DFT results

Nb2Os (P-3m1, #164) by r²SCAN -> volume 16.5 Å3/atom
Sc2Pt3Zn (P-3m1, #164) by r²SCAN -> calculated density 12.40 g/cm^3, nearest-neighbor distance averaged over all atoms 2.732 Å, lattice parameter along the a axis 4.553 Å, c-axis length 5.523 Å, mean Pt-site bond distance (CN = 8) 2.783 Å
Ca3WO6 (P21/c), -1.2% biaxial strain in the (100) plane by r²SCAN (remark: without LO-TO splitting) -> highest optical phonon frequency at Γ 822 1/cm; vs lab value: unstrained Ca3WO6 (P21/c): highest zone-centre phonon 811 cm⁻¹ (powder, Raman)
La2InCuSi2 (P-6m2) by GGA-PBEsol -> E_f -0.56 eV atom⁻¹